Computed values

crystal; space group; case; experimental value; theory; remark; result
Li4Sr3Ge2N6; Cm; -; Li4Sr3Ge2N6 (C2/m): volume = 12.94 Å³/atom (diffraction); r2SCAN; -; volume 13.2 Å³ per atom
(103)-oriented MoYN2 surface; Pnma; -; -; r2SCAN; on (103), next to Mo; "barrier to splitting adsorbed CH4 in r2SCAN 0.50 eV; barrier to splitting gaseous CH4 in r2SCAN 0.41 eV; energy of CH4's fragments side by side in r2SCAN -0.67 eV; transition-state energy for splitting CH4 in r2SCAN 0.41 eV"
BiAlB2O6; R-3; beryllium substitutional on boron; -; r²SCAN, against HSE06's band edges; -; "height of Be's acceptor level above the valence-band top 0.79 eV; defect's deepest level, from the nearer band edge 0.79 eV"
Ca5Cd3O8; R-3m; -; -; r²SCAN+rVV10; -; magnetic moment 0.00 μB per atom
Sn3Cu4Sb; P3m1; -; -; r²SCAN+rVV10; -; magnetic moment 0.00 μB per atom
HgTe2; P3221; -; -; HSE06; -; calculated least direct gap 1.43 eV
(10-2)-oriented Ta3GdO9 surface; P21/m; -; -; r2SCAN; -; ionization energy 7.06 eV
BiLiSe2; C2/c; -; -; r²SCAN+rVV10; -; static permittivity that screens a point charge 115.2
GaCuLa2O6; R-3; -; -; HSE06; -; "calculated least direct gap 2.24 eV; calculated band gap with spin-orbit coupling 2.06 eV"
Lu2O7C2; P42/m; -; -; r²SCAN+rVV10; -; calculated least direct gap 4.56 eV
Ag3PS4; Pmn21; -; -; HSE06; -; formation energy -0.28 eV per atom
Al2Mg3O6; R-3m; -; -; r2SCAN; -; bulk modulus 103 GPa
Pd4Sb; I4/m; (110) surface; -; r2SCAN; -; work function 4.81 eV
Ga6La; P4/nbm; nonmagnetic calculation; -; r2SCAN; -; formation energy -0.41 eV per atom
(331)-oriented La2Te2O7 surface; Fd-3m; -; -; r2SCAN; -; surface energy 0.13 J/m²
Nb4Ti4Ba6O19; Fmm2; -; -; r2SCAN; -; formation energy -3.13 eV per atom